Calculated properties

## Hf4PtMg [C2/m]
r2SCAN results
electronic DOS in a window of about ±0.2 eV centered on the Fermi energy: 0.611 states/eV per atom

## rhombohedral Cd4HgTe5 [R3m]
PBEsol results
lattice constant a: 4.598 Å
lattice parameter c: 56.20 Å
density ρ: 6.236 g/cm³
mean nearest-neighbour distance: 2.813 Å

## rhombohedral BeAu4S6 [R-3m]
PBE results
electronic DOS in a window of about ±0.4 eV centered on the Fermi energy: 0.322 states/eV per atom

## hexagonal Ag2AuNbO4 [P-6m2], lattice parameters set to Na2AuNbO4 values
PBE results
remark: doubtful: the k-mesh, or the interpolation on it, may be too coarse
electronic DOS in a window of about ±0.2 eV centered on the Fermi energy: 0.166 states/eV per atom

## Ba2ZrSnO6 [Fm-3m], at 6 GPa
MACE-MPA-0 (machine-learned potential) results
V/N: 14.4 Å^3/atom

## Hf7V [P-6m2], -2% biaxial strain in the (0001) plane
PET-OMAD-S (machine-learned potential) results
E(ε) − E(0): 8.246 meV atom⁻¹
direction-averaged in-plane stress σip (positive for tension): -3.209 GPa

## monoclinic Ge4SSe2Te [Pm]
LDA results
remark: doubtful
electron effective mass m*: 0.22 m₀

## TaVC2 [R-3m]
PBEsol results
V/N: 9.9 Å^3/atom

## tetragonal Sn2ZrTiO6 [P4mm]
MACE-MPA-0 (machine-learned potential) results
remark: doubtful: it relaxed to a cell whose proportions differ from the given one's by over 8%; without LO-TO splitting
top zone-centre optical mode: 872 cm⁻¹

## As4Sb2STe8 [C2/m]
rVV10 results
heat of formation: -0.04 eV/atom

## Mg2ZnS3 [P-3m1]
PBEsol+U results
calculated E_gap: 1.60 eV

## 2H-CuAlO2 [P63/mmc]
PBEsol results
remark: without LO-TO splitting
top zone-centre optical mode: 843 cm⁻¹
experiment: CuAlO2 (delafossite 3R, R-3m): highest zone-centre phonon 773 cm⁻¹ (powder, 300 K, Raman spectroscopy)